La2PuCu2 (P4/mbm, tetragonal) by DFT (PBE) → magnetization M 0.00 Bohr magnetons per atom
Ge (I4/mcm) by DFT (PBE) → magnetization M 0.00 Bohr magnetons per atom
sodium bismuth sulfide (R-3m, rhombohedral) by DFT (PBE) → formation energy from the elements -0.76 eV atom⁻¹
K2Cu2TiS4 (C222, orthorhombic) by hybrid DFT (HSE06) → calculated direct gap E_g^dir 2.86 eV [observed: K2Cu2TiS4 (P42/mcm): band gap = 2.04 eV (optical absorption)]
half-Heusler YNiSb by DFT (PBE) → calculated direct gap E_g^dir 1.16 eV
CaBe(CO3)F2 (Pma2, orthorhombic) by DFT (r2SCAN) → calculated band gap 6.41 eV
K2Ag4Cr3O12 (P1, triclinic) by r2SCAN+U → crystal density 4.44 g cm⁻³, energy relative to the most stable decomposition products 20 meV atom⁻¹
BaCmF6 (C2) by DFT (r2SCAN) → calculated band gap 0.46 eV